DFT results

Q: What does HSE06@PBE give for BiSbSe2Te in R3m?
A: The calculated Eg (direct) is 0.689 eV.
Experiment gives BiSbSe2Te (tetradymite solid solution, R-3m) a band gap of 0.3 eV (77 K, scanning tunneling spectroscopy).

Q: What does GW (G0W0@PBE) give for monoclinic TiCl4 in #15?
A: The calculated electronic band gap is 4.64 eV.

Task: estimate the GGA-PBEsol result for neutral sulfur on the selenium site (S(Se)) (site 2 of 5) in trigonal Cd3Zn3SSe5 in #156 (36 atoms/cell).
Answer: calculated maximum gap around the Fermi energy 0.606 eV and calculated highest occupied to lowest unoccupied eigenvalue gap 0.606 eV

Task: estimate the DFT-LDA result for the monoclinic PtNiGe2(010) surface in #11 (d_slab = 7.2 Å).
Answer: surface energy σ 1.81 J/m^2

Q: What does GFN1-xTB (tight binding) give for trigonal Si3C2Ge in #156?
A: The electronic density of states near the Fermi level (within about 0.4 eV) is 0.125 states/eV per atom.

Q: What does PBE+D3(BJ) give for a neutral S vacancy (site 2 of 4) in TaNbW2S8 in Imm2 (24-atom cell, from the pure elements)?
A: The formation energy is 2.98 eV.

Task: estimate the GGA-PBEsol result for the hexagonal CrMo3C2N2(11-20) surface in #187 (d_slab = 7.1 Å) (remark: doubtful).
Answer: electron work function 4.11 eV

Task: estimate the r2SCAN+D4+SOC result for trigonal Zn6P3BrCl2 in #157 (remark: doubtful: the cell and its end members may not have kept one structure).
Answer: energy of mixing ΔE_mix (reference states: Zn2PBr and Zn2PCl, both in space group P3m1) -0.177 meV/atom

Q: What does PET-OMat-S+D3(BJ) (machine-learned potential) give for a sheet of BiSbS3 in R3m (2 layers)?
A: The cleavage energy Ecl is 0.32 J/m^2.

Q: What does PET-OMat-S (machine-learned potential) give for orthorhombic AlGaN2 in #31?
A: The enthalpy of formation is -0.99 eV atom⁻¹.

Task: estimate the SevenNet-l3i5 (machine-learned potential) result for a neutral barium monovacancy (V(Ba)) in tetragonal BaRh2AsP in #107 (25-atom host supercell, chemical potentials taken from the elemental phases).
Answer: formation energy 1.66 eV

Task: estimate the SCAN result for a neutral scandium interstitial (Sc(i)) in hexagonal ScInO3 in #194 (30-atom host supercell, chemical potentials taken from the elemental phases) (remark: doubtful: it includes the strain energy of another functional's geometry).
Answer: formation energy 1.32 eV

Task: estimate the r2SCAN meta-GGA result for a neutral germanium monovacancy (V(Ge)) (site 2 of 3) in trigonal SnGe in #156 (in the germanium-rich limit, using a cell of 24 atoms) (remark: doubtful).
Answer: formation energy 0.90 eV

Task: estimate the PET-OMat-S (machine-learned potential) result for orthorhombic PdNiSi2 in #31.
Answer: volume 13.6 A^3/atom

Q: What does GGA-PBEsol give for HfZrTiN3 in Imm2?
A: The volume is 10.9 A^3/atom.

Q: What does DFT-LDA give for the rhombohedral GaInO3(0001) surface in #148 (d_slab = 9.4 Å)?
A: The ionization energy is 6.76 eV.

Q: What does HSE06@PBE give for oxygen replacing chlorine (O(Cl)) (site 2 of 4) in triclinic SbI3Cl8 in #2 (substitution level 1/24)?
A: The calculated highest occupied to lowest unoccupied eigenvalue gap is 1.178 eV, the net spin magnetisation per cell is 1 Bohr magnetons and the largest atomic spin magnetic moment is 0.254 Bohr magnetons.

Task: estimate the GGA-PBEsol result for orthorhombic AgCuAl in #44.
Answer: electronic density of states near the Fermi level (within about 0.2 eV) 0.223 states/eV per atom and average electron speed at the Fermi level 10.95 10⁵ m/s

Q: What does optB88-vdW give for the orthorhombic Al2O3(010) surface in #60 (d_slab = 4.8 Å) (remark: doubtful: it includes the strain energy of another functional's geometry)?
A: The surface energy σ is 2.25 J/m^2.
In experiments on Al2O3 (phase not stated), the mean surface energy is 0.905 J/m² (polycrystal).

Q: What does revPBE+D3(BJ) give for the orthorhombic Ga2SeS(100) surface in #31 (d_slab = 7.5 Å)?
A: The ionization energy is 5.60 eV.

Task: estimate the HSEsol result for the tetragonal ScAlN2(110) surface in #123 (d_slab = 4.3 Å).
Answer: calculated Eg (direct) 2.101 eV

Q: What does PET-OMat-S+D3(BJ) (machine-learned potential) give for lead replacing antimony (Pb(Sb)) (next to 2 Se and 4 Te) in triclinic BiSb3Se3Te3 in #1 (substitution level 1/9)?
A: The ΔE_sub is -0.43 eV.

Q: What does GGA-PBEsol give for neutral magnesium on the silver site (Mg(Ag)) in cubic Mg4Ag3Au in #229 (64-atom host supercell, chemical potentials taken from the elemental phases)?
A: The formation energy is 0.51 eV.

Q: What does GGA-PBE give for HfTi2N3 in Immm?
A: The electronic density of states near the Fermi level (within about 0.2 eV) is 0.419 states/eV per atom.

Q: What does r2SCAN meta-GGA give for the AlB2-type CrB2(11-20) surface (d_slab = 4.4 Å) (remark: doubtful: it includes the strain energy of another functional's geometry)?
A: The surface energy σ is 2.88 J/m^2.

Q: What does PET-MAD-S 1.6 (machine-learned potential) give for orthorhombic Mg3AlBS6 in #31?
A: The volume is 19.5 A^3/atom.

Task: estimate the r2SCAN meta-GGA result for the cubic K2SiF6(110) surface (d_slab = 11.4 Å).
Answer: surface energy σ 0.23 J/m^2

Q: What does GGA-PBE give for a neutral silicon monovacancy (V(Si)) (site 4 of 4) in triclinic SiGe in #1 (32 atoms/cell) (remark: doubtful: the moment doesn't fit the electron count, so bands are partly filled on this k-mesh)?
A: The net spin magnetisation per cell is 0.508 Bohr magnetons and the largest atomic spin magnetic moment is 0.130 Bohr magnetons.

Task: estimate the r2SCAN+D3(BJ) result for bromine replacing selenium (Br(Se)) in trigonal Mo2SeTe3 in #156 (substitution level 1/4) (remark: doubtful).
Answer: net spin magnetisation per cell 0.000 Bohr magnetons and largest atomic spin magnetic moment 0.000 Bohr magnetons

Q: What does r2SCAN meta-GGA give for the rhombohedral SrCu2Ga(11-20) surface in #166 (d_slab = 8.4 Å)?
A: The electron work function is 3.62 eV.

Q: What does GLLB-SC give for a (110) film of ZnSe (about 12 Å thick)?
A: The calculated Eg (direct) is 2.858 eV.

Task: estimate the WC result for a neutral copper interstitial (Cu(i)) in monoclinic Ge3Si3N8 in #5 (28-atom host supercell, chemical potentials taken from the elemental phases) (remark: doubtful: it includes the strain energy of another functional's geometry).
Answer: formation energy 6.36 eV